First-principles data

| compound | space group | case | theory | remark | result | experiment |
|---|---|---|---|---|---|---|
| ferroelectric LiNbO3 | - | -1% uniaxial deformation along [11-20] | r2SCAN | - | calculated minimum direct band gap 4.028 eV | unstrained LiNbO3 (R3c): smallest direct gap 4.0 eV (single crystal, 298 K, direct transition) |
| ordered Si0.5Ge0.5O2 | P63mc | - | PBE0@PBE | - | calculated minimum direct band gap 6.723 eV | - |
| MnVNP | Cc | under biaxial strain of -0.8% in the (001) plane | PBEsol | doubtful: the average over energy may be far from the value at the Fermi level itself, and can even change the other way | D(E) averaged from about 0.4 eV below to about 0.4 eV above E_F 0.767 states/eV per atom | - |
| ordered In0.6Ga0.4P | R3m | -1.5% uniaxial deformation along [11-20] | PBEsol | - | elastic strain energy 1.713 meV atom⁻¹; longitudinal stress in uniaxial tension (+) or compression (−) -1.541 GPa | - |
| alpha-alane (AlH3) | - | - | MACE-MPA-0 (machine-learned potential) | - | volume 9 Å³ per atom | AlH3 (Pnnm): volume 9.52 Å³/atom (293 K, diffraction) |
| YScV2Si4S4 | I4mm | - | RPBE | - | D(E) averaged from about 0.4 eV below to about 0.4 eV above E_F 0.451 states/eV per atom | - |
| Pb2MnO3F | P4/nmm | - | PBE+U | - | unit-cell parameter a 3.882 Å; c 13.90 Å | - |
| PdNi5Al6 | C2/m | under biaxial strain of -0.75% in the (010) plane | SevenNet-l3i5 (machine-learned potential) | - | volume 12 Å³ per atom | - |
| LaMn2Ge2 | I4/mmm | - | PBEsol | - | total magnetic moment per atom 0.8 Bohr magnetons per atom | saturation moment per atom 0.62 μB (single crystal, 0 K, magnetization) |
| B2 TiZn | - | - | MACE-MPA-0 (machine-learned potential) | without LO-TO splitting | ω_max(Γ) 221 cm⁻¹ | - |
| Cs2O | R-3m | under biaxial strain of -1% in the (0001) plane | PBE | - | volume 39 Å³ per atom | unstrained Cs2O (R-3m): volume 33.10 Å³/atom (diffraction) |
| SrAgSBr | P4/nmm | - | BLYP | doubtful | reciprocal of the direction-averaged inverse hole effective mass 1.193 m_e | - |
| HfTe3 | - | sheet | MACE-MPA-0 (machine-learned potential) | without LO-TO splitting | ω_max(Γ) 167 cm⁻¹ | - |
| VMo4Si10 | I4/mmm | - | PBEsol | - | unit-cell parameter a 3.173 Å; c 39.06 Å; D_calc 6.045 g cm⁻³; avg. NN distance r_NN 2.566 Å; minimum first-shell distance around V 2.553 Å; distance from V to its farthest first-shell neighbor 2.563 Å | - |
| KBiF4 | Cmmm | - | RPBE | - | heat of formation -2.6 eV/atom | - |
| KHF2 | I4/mcm | +1.5% uniaxial deformation along [100] | LDA | without LO-TO splitting | ω_max(Γ) 1751 cm⁻¹ | unstrained KHF2 (I4/mcm): highest zone-centre phonon 1450 cm⁻¹ (infrared absorption between 90 and 293 K) |